Calculated properties

## AgFeCo₈ (No. 10), m/n superlattice, m = 1, n = 1
MACE-MPA-0 (machine-learned potential) results
mean atomic volume: 11.8 Å³ per atom

## Ga₂AsP (No. 26), m/n superlattice, m = 1, n = 1
MACE-MPA-0 (machine-learned potential) results
mean atomic volume: 22.3 Å³ per atom

## Ag₄Au₂PtNi (No. 6), m/n superlattice, m = 1, n = 1
EAM (force field) results
mean atomic volume: 15.9 Å³ per atom

## AlMgB₄ (No. 191), m/n superlattice, m = 2, n = 2
r²SCAN results
mean atomic volume: 8.9 Å³ per atom

## NiCoMn₂ (No. 65)
PET-OMat-S (machine-learned potential) results
mean atomic volume: 10.6 Å³ per atom

## TiS (titanium monosulfide) (No. 187)
TM results
mean atomic volume: 14.6 Å³ per atom
measured: TiS (R-3m): volume = 14.86 Å³/atom (diffraction)

## PbCaSr (No. 62)
PBEsol results
mean atomic volume: 34.7 Å³ per atom
measured: volume = 35.84 Å³/atom (diffraction)

## Th2CuAgP2O2 (P-4m2)
OFR2 results
mean atomic volume: 16.2 Å³ per atom

## ZrTiNb4Cd2 (Pmmm), 2 + 2 superlattice
PBEsol results
mean atomic volume: 18.3 Å³ per atom

## Ti2W2Co2CuAg (Pm), 1 + 1 superlattice
PBEsol results
mean atomic volume: 13.9 Å³ per atom

## mohite (dicopper tin trisulfide)
PBEsol results
mean atomic volume: 19.6 Å³ per atom
measured: volume = 20.11 Å³/atom (diffraction)

## Al₂SeSBrCl (No. 6), m/n superlattice, m = 2, n = 2
HSE06+D3 results
mean atomic volume: 26.1 Å³ per atom

## IrFeTi₂ (No. 225)
WC results
mean atomic volume: 13.8 Å³ per atom

## InTlSb₄ (No. 191), m/n superlattice, m = 1, n = 1
PET-MAD-S 1.6 (machine-learned potential) results
mean atomic volume: 29.3 Å³ per atom

## Sr2GaNbO6 (Fm-3m)
N12 results
mean atomic volume: 12.1 Å³ per atom

## Ir₆TiZr (No. 166), m/n superlattice, m = 2, n = 2
MACE-MPA-0 (machine-learned potential) results
mean atomic volume: 15.3 Å³ per atom